At the DFT-HSE06 level, ordered Ge₀.₇₅Si₀.₂₅ (space group P3m1) shows a calculated smallest direct gap of 0.620 eV. At the DFT-PBEsol level, IrCo2 (space group P-3m1) (at 20 GPa) (remark: not the ground state) shows a change in volume of -6.269 %. According to DFT-r2SCAN, Al₃Y₂Sc₃N₈ (space group Cm) (on the lattice of Sc3In2Al3N8) has a calculated smallest direct gap of 1.193 eV. According to DFT-PBE, BiInCu₆ (space group Pmm2) (+3% biaxial strain in the (001) plane) has a volume of 15.8 Å³/atom. At the DFT-r2SCAN level, ordered In₀.₈Ga₀.₂P (space group Imm2) (-2.4% uniaxial strain along [001]) shows a volume of 24.4 Å³/atom. At the AM05 level, Ga₂NiPt (space group P4/mmm) (remark: without LO-TO splitting) shows a highest zone-center phonon of 227 cm-1. According to AM05, metallic silver (Ag) has a density of states within about 0.2 eV of the Fermi level of 0.258 states/eV per atom, a mean Fermi velocity of 14.52 10⁵ m/s, an elastic constant C11 of 130.5 GPa, an elastic constant C12 of 100.3 GPa and an elastic constant C44 of 58.37 GPa. Experiment gives it a C11 of 124 GPa (A1, single crystal, 298 K, adiabatic), a C12 of 93 GPa (single crystal, 300 K) and a C44 of 45.5 GPa (fcc, single crystal). According to MACE-MPA-0 (machine-learned potential), ZrNbGe₂Si₈ (space group Amm2) (remark: without LO-TO splitting) has a highest zone-center phonon of 335 cm-1. At the DFT (LDA) level, SmRuSi (space group P4/nmm) shows a density of states within about 0.2 eV of the Fermi level of 2.304 states/eV per atom, a spin polarisation near the Fermi level of 86.30 % and a largest spin moment on one atom of 6.185 μB. At the DFT-PBEsol level, TaVF (space group Cm) (+3% biaxial strain in the (001) plane) shows a density of states within about 0.2 eV of the Fermi level of 0.648 states/eV per atom, a mean Fermi velocity of 3.293 10⁵ m/s, an energy relative to the unstrained cell of 17.74 meV/atom and a mean in-plane stress, positive in tension of 6.688 GPa. According to DFT-PBEsol, ordered Ga₀.₅Al₀.₅N (space group R3m) (+1.5% uniaxial strain along [11-20]) has a lowest optical phonon at the zone centre (negative if imaginary) of 173.8 cm⁻¹ and a mean electronic relative permittivity of 5.213. Measurements on Ga0.5Al0.5N (alloy, P63mc) find an electronic permittivity of 4.4 (film, in the basal plane, infrared ellipsometry). At the DFT-HSE06 level, a two-dimensional (2D) nanosheet of SnTiZrSe₆ (-1.2% biaxial strain in its plane) shows a calculated smallest direct gap of 1.186 eV.